HoRhIn (P-62m): calculated and measured properties

Volume
- calculated, PBEsol: 20.25 Å³/atom
- calculated, r2SCAN: 20.76 Å³/atom
- expt.: 20.72 Å³/atom (diffraction)